First-principles data

Within DFT (r2SCAN), hafnium molybdenum nitride (HfMoN) (space group #129) is found to have a bulk modulus K of 268 GPa. fluorite-type platinum dialuminide was studied in DFT (r2SCAN), where its bulk modulus K equals 144 GPa. monoclinic Gd2MoO6 was studied in DFT (r2SCAN), where its bulk modulus K equals 119 GPa. Within r2SCAN+rVV10, Ga2Al3Sb3Te3 (space group #1) is found to have a bulk modulus K of 42 GPa. Within r2SCAN+rVV10, Si2P2O (space group #164) is found to have a bulk modulus K of 44 GPa. Within r2SCAN+rVV10, NaAsTeO6 (space group #150) is found to have a bulk modulus K of 137 GPa. Within DFT (r2SCAN), LaMgZnNbN4 (space group #1) is found to have a bulk modulus K of 108 GPa. Sc2O (space group P42/mnm) was studied in DFT (r2SCAN), where its bulk modulus K equals 120 GPa. Within r2SCAN+U, GeWO4 (space group #198) is found to have a bulk modulus K of 13 GPa. iron dioxide (FeO2) (space group #136) was studied in DFT (r2SCAN), where its bulk modulus K equals 139 GPa. Within DFT (PBEsol), Ti3Cu intermetallic (space group #223) is found to have a bulk modulus K of 134 GPa. Measurements on TiO2 (Pbcn) find a bulk modulus of 258 GPa (powder). titanium(IV) oxide-II was studied in DFT (r2SCAN), where its bulk modulus K equals 229 GPa.